DFT results

- Ba2SnTiO6 (Fm-3m): LDA volume 13.1 Å³/atom
- monoclinic Ni3In2Sb2 (Cm), +3% biaxial strain in the (010) plane: GGA-PBE lattice constant a 12.76 Å, lattice constant b 3.946 Å, lattice constant c 5.450 Å, density 8.126 g/cm³, mean distance to the nearest neighbour 2.607 Å, shortest distance from Ni to its first shell of neighbours 2.543 Å
- beta-mercury(I) molybdate (P21/c), +2.4% uniaxial strain along [001], other dimensions held: LDA (remark: doubtful) mean electron mass 1.03 m_e
- Cr3MnSi4 (R3): GGA-PBEsol energy of formation -0.41 eV/atom
- kochkarite (PbBi4Te7) (P-3m1), -1.5% biaxial strain in the (0001) plane: PET-OMAD-S+D3(BJ) (machine-learned potential) energy relative to the unstrained cell 2.018 meV/atom, mean in-plane stress, positive in tension -0.739 GPa
- trigonal CdZn2S2Se (P3m1): PET-OMat-S+D3(BJ) (machine-learned potential) volume 22.3 Å³/atom
- LaScO3 (P63/mmc), +3% uniaxial strain along [0001]: GW (G₀W₀@PBE) calculated band gap 5.20 eV; vs expt.: unstrained LaScO3 (Pnma): band gap = 6.0 eV (onset of optical conductivity)
- PbSc2Te4, ultrathin sheet: GGA-PBEsol ionization energy 5.35 eV
- stannous selenide, ultrathin sheet: r²SCAN (remark: doubtful: it relaxed to a cell whose proportions differ from the given one's by over 8%) electron affinity 3.25 eV
- monoclinic In4GaAl3N8 (Cm), +0.5% biaxial strain in the (001) plane: GGA-PBE lattice constant a 22.68 Å, lattice constant b 3.364 Å, lattice constant c 5.830 Å, density 5.577 g/cm³, mean distance to the nearest neighbour 1.989 Å, shortest distance from Ga to its first shell of neighbours 1.983 Å
- trigonal platinum disulphide (P-3m1): PBE+D3(BJ) elastic constant C44 48.24 GPa, Poisson's ratio (Hill average) 0.185
- trigonal PtSeTe (P3m1): PBE+D3(BJ) lattice constant a 3.926 Å, lattice constant c 4.895 Å, density 10.21 g/cm³, mean distance to the nearest neighbour 2.611 Å
- GaAlO3 (R-3): GGA-PBE lowest optical phonon at the zone centre (negative if imaginary) 167.4 cm⁻¹
- trigonal InAl5N6 (P3m1), +5.4% shear strain between [1-100] and [11-20]: PET-MAD-S 1.6 (machine-learned potential) energy relative to the unstrained cell 11.39 meV/atom, shear stress 6.029 GPa
- In5AlAs6 (P3m1): PBEsol+D3(BJ) volume 26.9 Å³/atom
- rhombohedral Ti2Fe4PbC (R-3m): PET-OMat-S (machine-learned potential) elastic constant C11 180.1 GPa, elastic constant C12 113.3 GPa, elastic constant C13 72.96 GPa, elastic constant C33 197.5 GPa, elastic constant C44 -5.33 GPa
- trigonal elemental selenium (P3121), -2% biaxial strain in the (0001) plane: vdW-DF2 volume 30.1 Å³/atom; vs expt.: unstrained Se (P3121): volume = 26.10 Å³/atom (diffraction)
- monoclinic SnSi2O6 (C2/c), -0.5% biaxial strain in the (100) plane: GGA-PBEsol volume 12.2 Å³/atom
- trigonal AuYTe2 (P3m1): GGA-PBEsol volume 31.2 Å³/atom
- lisitsynite (KBSi2O6): r²SCAN calculated smallest direct gap 6.228 eV
- BiSi3 (Im-3m), +2% biaxial strain in the (001) plane, other dimensions held: WC density of states within about 0.2 eV of the Fermi level 0.560 states/eV per atom, energy relative to the unstrained cell 10.44 meV/atom, mean in-plane stress, positive in tension 3.871 GPa
- HfSiO4 (P-6m2), -1% biaxial strain in the (10-10) plane: GGA-PBEsol (remark: without LO-TO splitting) top optical phonon 1185 cm-1; vs expt.: unstrained HfSiO4 (I41/amd): highest zone-centre phonon = 1018 cm⁻¹ (Raman spectroscopy)
- hexagonal Ni7Si4 (P-6m2): MACE-MPA-0 (machine-learned potential) bulk modulus 180 GPa
- LiSb3O8 (P21/c), at 6 GPa: GGA-PBEsol volume 11.0 Å³/atom; vs expt.: LiSb3O8 (P21/c) at ambient pressure: volume = 11.20 Å³/atom (diffraction)